Calculated properties

Calculations on the (110) surface of MgCN2 [I-42d] (9.5 Å film) with vdW-DF2 (remark: doubtful: the cells may differ in a second way, such as a distortion that only some of them made, so their differences needn't come from the stated change) yield a calculated min. direct gap of 3.932 eV.
With mBEEF, we obtain for KN3 [R-3m] a calculated min. direct gap of 4.526 eV.
With optPBE-vdW, we obtain for a (100) film of Fr4OCl2 (about 14 Å thick (on the ordered crystal's own axes), with Rb for the outermost Fr) (remark: doubtful: the gap is so narrow that the bands may be crossed or inverted) a calculated min. direct gap of 0.117 eV.
With HSE06, we obtain for Cs₂CuAuBr₆(100) [I4/mmm] (11.3 Å thick) a calculated min. direct gap of 1.533 eV.
With optB88-vdW, we obtain for KTlCdSnTe₄(001) [I222] (12.7 Å thick) a calculated min. direct gap of 1.272 eV.
With HISS+SOC, we obtain for Ca₂ScSbO₆(010) [P2₁/c] (11.3 Å thick) a calculated min. direct gap of 4.793 eV.
With r2SCAN, we obtain for KAsF6 [R-3m] a calculated min. direct gap of 6.361 eV.
Calculations on Mg₂CdZnSe₄(112̄0) [P3m1] (8.3 Å thick) with HSE06 yield a calculated min. direct gap of 3.069 eV.
With rSCAN, we obtain for FrRb₄H₅ [Immm] a calculated min. direct gap of 2.881 eV.
Calculations on the (110) surface plane of rubidium aluminate (RbAlO₂) [I4̄2d] (7.9 Å thick) with HSE12s yield a calculated min. direct gap of 4.513 eV.
With HSE06, we obtain for the (11-20) surface of Pb2CdSnSe4 [R3m] (6.3 Å film) a calculated min. direct gap of 0.754 eV.
Calculations on the (010) surface of Ga3AlN2As2 [Cm] (3.5 Å film) with HISS+SOC yield a calculated min. direct gap of 3.413 eV.
Calculations on NaMg₂AlS₄(100) [I4̄2m] (12.0 Å thick) with HSE06 yield a calculated min. direct gap of 3.142 eV.
With HSE06+D3, we obtain for an isolated sheet of Ti₂SnPtSe₈ [C2/m] (thickness 1 layer) a calculated min. direct gap of 0.992 eV.
Calculations on Pb₂PdCl₆ [P2₁/c] with HISS+SOC yield a calculated min. direct gap of 3.764 eV.
Calculations on Cd2In2O5 [R3m] with vdW-DF2 yield a calculated min. direct gap of 0.194 eV.
Calculations on an isolated sheet of GaGeSe [R3̄m] (2 monolayers) with HSE06+D3 yield a calculated min. direct gap of 1.243 eV.
Calculations on the (101) surface plane of paratellurite (tellurium dioxide) (12.2 Å thick) with PBEsol yield a calculated min. direct gap of 2.605 eV. In experiments on bulk TeO2 (alpha-TeO2 (paratellurite), P41212), the smallest direct gap is 3.79 eV (powder, diffuse reflectance spectroscopy).
With HSE06, we obtain for K₄InBr₅ [I4/m] a calculated min. direct gap of 3.779 eV.
Calculations on a (010)-oriented slab of MgCdZn₃Te₅ (≈9-Å-thick layer with the outermost Te substituted by Se, indices in the ordered crystal's lattice basis) with HISS yield a calculated min. direct gap of 2.854 eV.
Calculations on the (001) surface plane of rubidium metaphosphate (RbPO₃) [P2₁/c] (12.0 Å thick) with r2SCAN+D3(BJ)-ATM yield a calculated min. direct gap of 5.848 eV.
Calculations on the (11-20) surface of In3Ga2As4Sb [R3m] (6.4 Å film) with PBEsol yield a calculated min. direct gap of 0.489 eV.
Calculations on ordered MoSe₁.₅Te₀.₅ [P2/m] with LDA yield a calculated min. direct gap of 1.024 eV. As measured, MoSe1.5Te0.5 (alloy, P63/mmc) has an optical gap of 1.42 eV (1 layer, photoluminescence peak).
Calculations on B-tantalum pentoxide(001) (8.0 Å thick) with HSE06 yield a calculated min. direct gap of 4.565 eV. Experiment gives bulk Ta2O5 (Amm2) a band gap of 4.0 eV (powder, diffuse reflectance).
Calculations on the (100) surface of RuIr2Cu2Al4 [I-4m2] (4.0 Å film) with HSE06 (remark: doubtful) yield a calculated min. direct gap of 0.297 eV.
Calculations on an isolated sheet of GaSF [Pnnm] (4 monolayers) with r2SCAN-L yield a calculated min. direct gap of 3.591 eV.
Calculations on the (010) surface of HgGeSe [P21/m] (4.0 Å film) with PBEsol yield a calculated min. direct gap of 1.139 eV.
With mBEEF, we obtain for K₂CdSbH(010) [P2₁/m] (7.2 Å thick) a calculated min. direct gap of 1.559 eV.
Calculations on zircon scandium vanadate(110) (9.6 Å thick) with HISS yield a calculated min. direct gap of 4.828 eV. Experiment gives bulk ScVO4 (I41/amd) an optical gap of 3.49 eV (77 K, lowest band of the luminescence excitation spectrum).
With r2SCAN+SOC, we obtain for CaZn₂Bi₂(101̄1) [P3̄m1] (10.4 Å thick) (remark: doubtful: the gap is so narrow that the bands may be crossed or inverted) a calculated min. direct gap of 0.271 eV.
Calculations on the (001) surface plane of aragonite (calcium carbonate) (15.9 Å thick) with HSE06 yield a calculated min. direct gap of 5.527 eV.
Calculations on Ag₂SnSe₃ [Fdd2] with N12-SX yield a calculated min. direct gap of 0.219 eV.